Simulation summary

- cubic TiIrCdAl (F-43m, no. 216): TASK hole mass (harmonic mean over directions) 0.665 m_e
- AuCd-type MoIr: DFT-HSE06 volume 14.5 Å³ per atom [experiment: volume 14.64 Å³/atom (diffraction)]